Calculated properties

Q: What does WC give for tetragonal Ge₄S₅Zn [I4/mmm] (2 GPa)?
A: The volume is 18.4 Å3/atom.

Q: What does r²SCAN give for monoclinic ordered In₀.₂Ga₀.₄Al₀.₄P [Cm]?
A: The average distance from the P site to its 4 nearest neighbors is 2.404 Å.

Q: What does EAM (force field) give for orthorhombic TaTi [Cmmm] (-0.5% isotropic strain within the (010) plane)?
A: The volume is 17.8 Å3/atom.

Task: estimate the PBEsol+U result for cubic F₃MnTl [Pm-3m] (uniaxial strain ε = +2.25% along [001]).
Answer: maximum spin magnetic moment on a single atom 4.646 Bohr magnetons
When unstrained F3MnTl (cubic perovskite, Pm-3m) is measured, the ordered moment is 4.9 μB (for Mn, 4.2 K, neutron diffraction).

Task: estimate the PET-MAD-S 1.6 (machine-learned potential) result for Ga2AlN3 [P3m1].
Answer: volume 11.1 Å3/atom

Q: What does PET-OMat-S (machine-learned potential) give for hexagonal ordered Mo₀.₄W₀.₆N [P-6m2]?
A: The bulk modulus K is 352 GPa.

Q: What does HSEsol give for rhombohedral As₂Cu₃K₃ [R-3m] (+1.5% isotropic strain within the (0001) plane)?
A: The theoretical band-gap energy is 2.07 eV.

Task: estimate the HSE result for cubic NSc [Fm-3m] (at the lattice parameters of InN).
Answer: theoretical band-gap energy 1.10 eV
In experiments on unstrained NSc (Fm-3m), the band gap is 0.9 eV.

Q: What does PBE0@PBE give for monoclinic ordered ZnS₀.₂₅Se₀.₇₅ [Pm]?
A: The theoretical band-gap energy is 3.28 eV.

Task: estimate the PBE+U result for rhombohedral MnO₆Ru₂ [R-3m].
Answer: net magnetization 0.16 Bohr magnetons per atom

Q: What does GGA-PBE give for CuFeZr2O6 [R3]?
A: The minimum optical phonon frequency ω_min at the Γ point (imaginary modes negative) is 75.72 cm⁻¹.

Task: estimate the PBE+U result for Gd2Ru3Sn9 [Cmcm].
Answer: volume 22.4 Å3/atom

Task: estimate the GGA-PBEsol result for 3C-SiC [F-43m].
Answer: a-axis lattice constant 4.367 Å, density ρ 3.199 g/cc and mean nearest-neighbor separation 1.891 Å
When it is measured, a = 4.36 Å (3C, 300 K) and the density is 3.22 g/cm³ (3C, 300 K).

Q: What does GGA-PBEsol give for trigonal ordered Si₀.₅Sn₀.₅ [P3m1] (-1.5% isotropic strain within the (0001) plane)?
A: The density of states within about 0.2 eV of the Fermi energy is 0.187 states/eV per atom.

Task: estimate the GGA-PBEsol result for WMoO6 [P4/nmm].
Answer: minimum optical phonon frequency ω_min at the Γ point (imaginary modes negative) -452.9 cm⁻¹

Task: estimate the PET-OMat-S (machine-learned potential) result for trigonal ordered Hf₀.₅Zr₀.₅Cr₂N₃ [P3m1].
Answer: formation energy per atom -0.87 eV atom⁻¹

Q: What does GGA-PBEsol give for rhombohedral ordered Zr₀.₅Ti₀.₅N [R-3m] (-0.8% isotropic strain within the (0001) plane)?
A: The εzz (z normal to the (0001) plane) is 0.690 %.

Q: What does GGA-PBEsol give for hexagonal C₆Cu [P6/mmm]?
A: The formation energy per atom is 0.41 eV atom⁻¹.

Task: estimate the GGA-PBEsol result for tetragonal Ga₃P₂Sb [I-4m2] (at the lattice parameters of Ga₃As₂Sb) (remark: doubtful: the gap is so narrow that the bands may be crossed or inverted).
Answer: theoretical minimum direct band gap 0.075 eV
In the lab, Ga3P2Sb (alloy, F-43m) shows a band gap of 1.65 eV (film).

Q: What does GGA-PBEsol give for rhombohedral Ga₂IrPtSc₄ [R-3m] (-1.6% isotropic strain within the (0001) plane)?
A: The volume is 17.1 Å3/atom.

Task: estimate the r²SCAN result for monoclinic CoFe₃Ni₈ [P2/m] (uniaxially strained by +2.25% along [001], zero transverse strain).
Answer: net magnetization 1.41 Bohr magnetons per atom

Task: estimate the r²SCAN result for orthorhombic ordered In₀.₆Ga₀.₂Al₀.₂P [Imm2] ([100]–[010] shear strain: +1.8%).
Answer: mean nearest-neighbor separation 2.451 Å, shortest P–X distance (X in the first shell) 2.393 Å and longest P–X distance (X = first-shell neighbor) 2.542 Å

Q: What does GGA-PBE give for open-framework Si (Si24) [Cmcm] (+1.5% isotropic strain within the (100) plane)?
A: The direction-averaged hole mass mh (harmonic mean) is 0.298 m_e, the strain energy per atom is 5.676 meV per atom and the avg. in-plane stress (+ = tension) is 2.716 GPa.
As measured, unstrained Si (phase not stated) has a hole mass of 0.16 m_e (lowest hole mass).

Q: What does GFN1-xTB (tight binding) give for rhombohedral ordered Ga₀.₂Al₀.₈P₀.₂As₀.₈ [R3m] (-1% isotropic strain within the (0001) plane)?
A: The volume is 21.7 Å3/atom.